DFT results

triple perovskite barium nickel niobate, -2.25% [11-20] uniaxial strain by r²SCAN → lattice parameter a 5.756 Å, cell length c 7.111 Å, density 6.613 g/cm³, average nearest-neighbor distance 2.143 Å, distance from barium to the closest atom in its first coordination shell 2.815 Å, longest Ba–X distance (X = first-shell neighbor) 2.909 Å [expt.: unstrained Ba3NiNb2O9 (1:2 ordered hexagonal perovskite, P-3m1): a = 5.755, c = 7.067 Å, density 6.554 g/cm³ (theoretical density from lattice parameters)]
rhombohedral HgZnSSe [R3m], +1.5% biaxial strain parallel to (0001) by GGA-PBEsol → lattice parameter a 4.093 Å, cell length c 20.05 Å, density 6.455 g/cm³, average nearest-neighbor distance 2.457 Å, distance from mercury to the closest atom in its first coordination shell 2.517 Å, longest Hg–X distance (X = first-shell neighbor) 2.617 Å
chalcopyrite AgAlS2 [I-42d], at 3 GPa by HSE → lattice parameter a 5.670 Å, cell length c 10.20 Å, density 4.031 g/cm³, average nearest-neighbor distance 2.310 Å, distance from sulfur to the closest atom in its first coordination shell 2.236 Å, longest S–X distance (X = first-shell neighbor) 2.533 Å [expt.: AgAlS2 (chalcopyrite, I-42d) at ambient pressure: a = 5.707, c = 10.28 Å (298 K), density 3.94 g/cm³]
trigonal Ta2WVTe8 [P3m1], +1.6% biaxial strain parallel to (0001) by r2SCAN+rVV10 → lattice parameter a 3.695 Å, cell length c 27.80 Å, density 8.172 g/cm³, average nearest-neighbor distance 2.771 Å, distance from vanadium to the closest atom in its first coordination shell 2.730 Å, longest V–X distance (X = first-shell neighbor) 2.732 Å
tetragonal pentamolybdenum trisilicide, +0.75% [110] uniaxial strain by r²SCAN → lattice parameter a 9.676 Å, cell length c 4.886 Å, density 8.189 g/cm³, average nearest-neighbor distance 2.511 Å, distance from molybdenum to the closest atom in its first coordination shell 2.443 Å, longest Mo–X distance (X = first-shell neighbor) 3.254 Å [expt.: unstrained Mo5Si3 (W5Si3 type, I4/mcm): a = 9.648, c = 4.913 Å; unstrained Mo5Si3 (tetragonal, I4/mcm): density 8.24 g/cm³]
tetragonal ScCoC [P42/mmc], spins antiparallel between neighbouring (001) planes by GGA-PBEsol → lattice parameter a 3.531 Å, cell length c 6.028 Å, density 5.121 g/cm³, average nearest-neighbor distance 1.951 Å
Cu2HgSnSe2S2 [Fmm2] by r²SCAN → lattice parameter a 8.087 Å, b-axis length 8.098 Å, cell length c 11.23 Å, density 6.039 g/cm³, average nearest-neighbor distance 2.391 Å, distance from copper to the closest atom in its first coordination shell 2.298 Å
monoclinic Mn3Fe9Co2Ni [Cm] by GGA-PBEsol (remark: doubtful) → lattice parameter a 4.199 Å, b-axis length 7.272 Å, cell length c 10.06 Å, density 9.212 g/cm³, average nearest-neighbor distance 2.400 Å, angle β between the conventional lattice vectors a and c 98.01 degrees
trigonal Ba3NbFe2S9 [P-3m1] by r²SCAN → lattice parameter a 6.783 Å, cell length c 8.373 Å, density 4.505 g/cm³, average nearest-neighbor distance 2.597 Å, distance from iron to the closest atom in its first coordination shell 2.354 Å, longest Fe–X distance (X = first-shell neighbor) 2.430 Å
chalcopyrite CuAlS2 [I-42d], -1% biaxial strain in the (001) plane by HSE → lattice parameter a 5.278 Å, cell length c 10.55 Å, density 3.494 g/cm³, average nearest-neighbor distance 2.269 Å, distance from copper to the closest atom in its first coordination shell 2.318 Å, longest Cu–X distance (X = first-shell neighbor) 2.318 Å [expt.: unstrained CuAlS2 (I-42d): a = 5.323 Å; unstrained CuAlS2 (chalcopyrite, I-42d): density 3.47 g/cm³]
monoclinic germanium tetrafluoride [C2/c], +2% biaxial strain parallel to (010) by HSE06+D3 → lattice parameter a 9.377 Å, b-axis length 4.424 Å, cell length c 8.715 Å, density 3.064 g/cm³, average nearest-neighbor distance 1.690 Å, distance from fluorine to the closest atom in its first coordination shell 1.690 Å [expt.: unstrained GeF4 (phase not stated): density 3.148 g/cm³ (78 K)]
monoclinic In5GaAl2N2P6 [Cm], +1% [001] uniaxial strain by r²SCAN → lattice parameter a 25.60 Å, b-axis length 3.880 Å, cell length c 6.832 Å, density 4.481 g/cm³, average nearest-neighbor distance 2.295 Å, distance from indium to the closest atom in its first coordination shell 2.168 Å
V2RhPt [P4/mmm] by r²SCAN → lattice parameter a 2.697 Å, cell length c 7.534 Å, density 12.11 g/cm³, average nearest-neighbor distance 2.653 Å
Nb2Sn3S2Se8 [P3m1] by r2SCAN+rVV10 → lattice parameter a 3.677 Å, cell length c 30.88 Å, density 5.685 g/cm³, average nearest-neighbor distance 2.633 Å
tetragonal IrPd2 [I4/mmm], under 12 GPa by r²SCAN → lattice parameter a 2.718 Å, cell length c 11.42 Å, density 15.95 g/cm³, average nearest-neighbor distance 2.686 Å, distance from iridium to the closest atom in its first coordination shell 2.686 Å, longest Ir–X distance (X = first-shell neighbor) 2.718 Å
tetragonal Sr2TcO4 [I4/mmm] by r²SCAN → lattice parameter a 3.850 Å, cell length c 12.95 Å, density 5.835 g/cm³, average nearest-neighbor distance 2.124 Å [expt.: a = 3.902, c = 12.72 Å (X-ray powder diffraction)]
triclinic Ag4TeSe2 [P1], +1% [100] uniaxial strain by GGA-PBEsol → lattice parameter a 6.003 Å, b-axis length 6.601 Å, cell length c 8.775 Å, density 7.650 g/cm³, average nearest-neighbor distance 2.585 Å, distance from tellurium to the closest atom in its first coordination shell 2.672 Å
tetragonal Pd7In [I4/mmm], -1.5% [001] uniaxial strain by r²SCAN → lattice parameter a 3.978 Å, cell length c 15.63 Å, density 11.54 g/cm³, average nearest-neighbor distance 2.776 Å, distance from indium to the closest atom in its first coordination shell 2.803 Å, longest In–X distance (X = first-shell neighbor) 2.813 Å
trigonal Mg4SnSiO8 [P3m1], +1% [1-100] uniaxial strain by r²SCAN → lattice parameter a 6.050 Å, cell length c 5.010 Å, density 3.923 g/cm³, average nearest-neighbor distance 1.857 Å, distance from oxygen to the closest atom in its first coordination shell 1.645 Å, longest O–X distance (X = first-shell neighbor) 2.129 Å
C14H6Br2O2 [P-1], at 6 GPa by rVV10 → lattice parameter a 6.451 Å, b-axis length 7.694 Å, cell length c 10.72 Å, density 2.670 g/cm³, average nearest-neighbor distance 1.254 Å, distance from carbon to the closest atom in its first coordination shell 1.082 Å
tetragonal Sc2Hf5ZrN8 [I4/mmm], under 2 GPa by r²SCAN → lattice parameter a 6.372 Å, cell length c 9.009 Å, density 10.77 g/cm³, average nearest-neighbor distance 2.239 Å, distance from scandium to the closest atom in its first coordination shell 2.252 Å, longest Sc–X distance (X = first-shell neighbor) 2.253 Å
tetragonal ScPb2TaO6 [P4/mmm], under 4 GPa by r²SCAN → lattice parameter a 4.029 Å, cell length c 8.130 Å, density 9.265 g/cm³, average nearest-neighbor distance 2.132 Å, distance from lead to the closest atom in its first coordination shell 2.694 Å, longest Pb–X distance (X = first-shell neighbor) 3.039 Å
orthorhombic Ge2N2O [Imm2], +1% biaxial strain parallel to (100) by GGA-PBEsol → lattice parameter a 3.066 Å, b-axis length 9.324 Å, cell length c 4.927 Å, density 4.463 g/cm³, average nearest-neighbor distance 1.795 Å, distance from oxygen to the closest atom in its first coordination shell 1.770 Å
trigonal ordered V3Te0.5Se0.5 [P3], under 6 GPa by r²SCAN → lattice parameter a 6.721 Å, cell length c 8.226 Å, density 7.930 g/cm³, average nearest-neighbor distance 2.432 Å, distance from vanadium to the closest atom in its first coordination shell 2.348 Å, longest V–X distance (X = first-shell neighbor) 3.034 Å